HgCl (I4/mmm)
functional: PBE
volume per atom: 31.6 Å³ per atom
observed: volume 27.35 Å³/atom (diffraction)